Computed values

formula, space group, case, theory, result, measured
Li2SiF6, P-31m, no spin, r2SCAN, shear modulus 49 GPa; Young modulus 120 GPa, -
NbNBr2, Imm2, -, r²SCAN+D4, mass per unit volume 4.51 g/cc; ΔE vs. competing phases 283 meV per atom, -
La3Ga, Pm-3m, -, anisotropic Eliashberg theory in PBEsol, Tc obtained by solving the anisotropic Eliashberg equations 11.7 K, superconducting temperature 5.84 K (Cu3Au type)
FeKSe₂, "C2/m, #12", -, r2SCAN, effective mass of electrons 5.51 mₑ, -
Ga₂NiLi, "Fm3̄m, #225", -, "a learned potential, at 300 K with vibrations, on a structure that the potential relaxed and DFT didn't", "finite-temperature volume V at 300 K (MLIP, vibrations included) 12.85 Å³/atom", -
β-PbO₂, -, -, rev-vdW-DF2, E_form -0.91 eV atom⁻¹, "formation enthalpy -274.4 kJ/mol (plattnerite, 298.15 K)"
Nb₉CsSe₁₈, "P3̄m1, #164", -, r2SCAN, V/N 34.0 Å³/atom, -
chalcopyrite BeCN2, I-42d, -, HSE06, E_form -0.44 eV atom⁻¹, -
KBrF₄, "I4/mcm, #140", -, HSE06, V/N 18.3 Å³/atom, volume 17.63 Å³/atom (diffraction)
36H-SiC, -, -, r²SCAN+rVV10, calculated EP at the smallest direct gap 0.00 eV, -
PdP₃, "Im3̄, #204", -, "r²SCAN, from the Fermi surface", ⟨ωp⟩ 2.47 eV, -
CaCs₂SiO₄, "I4̄, #82", -, r2SCAN, net magnetization 0.00 μB per atom, -
MoSrLiN₃, "Pna2₁, #33", -, "at 0 K, r²SCAN", maximum clamped Pockels coefficient r^S 2.14 pm/V; maximum clamped electro-optic figure of merit n³r 23.0 pm/V; maximum clamped electro-optic figure of merit n³r/ε (ε along the field) 2.20 pm/V, -
2H-PbI₂, -, -, HSE06, calculated min. direct gap 2.93 eV, "band gap 2.32 eV (hexagonal, 298 K)"
SnBaNa₂S₄, "I4̄2d, #122", temperature: 300, "Boltzmann equation in PET-MAD, on a structure that the potential relaxed and DFT didn't", "isotropic average of the lattice thermal conductivity κl at 300 K from MLP-based BTE calculations 0.90 W m-1 K-1; MLIP-BTE lattice thermal conductivity κL in the best-conducting direction at 300 K 1.05 W m-1 K-1; Boltzmann-transport lattice thermal conductivity κl along the poorest-conducting direction at 300 K from a machine-learned force field 0.82 W m-1 K-1; lattice thermal conductivity anisotropy ratio κ_max/κ_min at 300 K (BTE, machine-learned potential) 1.28; orientation-averaged phonon thermal conductivity at 300 K excluding phonon-isotope scattering (BTE with MLIP force constants) 0.90 W m-1 K-1; mean frequency-normalised phonon linewidth at 300 K from MLIP-based Boltzmann transport 5.2 %", -
CuSCN, P63mc, -, r2SCAN, E_form 0.14 eV atom⁻¹, -